formula  space group  system  functional  calculated VBM–CBM gap [eV]  measured
zinc-blende BeSe  F-43m  -  SCAN  3.1  band gap 4.3 eV (adamantine, 300 K)
AlGaN2  R-3m  -  HSE06  3.7  -
Hg2SSe  P3m1  in the Cd2SSe lattice  revTPSS  0.0  -
GeMgN2  R3m  +1.5% (0001) biaxial strain  PBE  0.0  GeMgN2 (Pna21): band gap 4.28 eV (film, optical transmittance)
HfNbN2  P-6m2  -  WC  0.0  -
rutile GeO2  P4_2/mnm  +4.5% (100) biaxial strain  GW (G0W0@PBE)  2.6  unstrained GeO2 (rutile, P42/mnm): band gap 4.68 eV
zinc-blende InP  -  -2.4% [110] uniaxial strain  HSE06@PBE  1.3  unstrained InP (F-43m): band gap 1.42 eV
B3 BeTe  -  1.5 GPa  HSEsol  2.5  BeTe (F-43m) at ambient pressure: band gap 2.8 eV (indirect)
graphite (C)  P6_3/mmc  -4.5% [11-20] uniaxial strain  PBE  0.0  unstrained C (graphite, P63/mmc): band gap 0.0 eV (0 K)
cubic CdF2  -  -  mBJ  6.6  band gap 8.0 eV (approximate)
AuO2Sc  P6_3/mmc  -  GW (G0W0@PBEsol)  2.8  -
rock-salt SSc  Fm-3m  +1.5% [110] uniaxial strain  PBE  0.0  unstrained SSc (Fm-3m): band gap 0 eV (metallic, no gap)
GeMgO2  R-3m  in the MgGeN2 lattice  r²SCAN  0.9  -
Al2As3B  I-4m2  -0.5% (110) biaxial strain  PBEsol+D3(BJ)  0.8  -
AlBNP  P3m1  +0.8% biaxial strain in the (0001) plane  PBEsol  1.2  -
alpha-alane (AlH3)  -  +1.5% (0001) biaxial strain  HSE06@PBE  3.6  unstrained AlH3 (R-3c): optical gap 3.72 eV (powder, UV-vis diffuse reflectance absorption edge)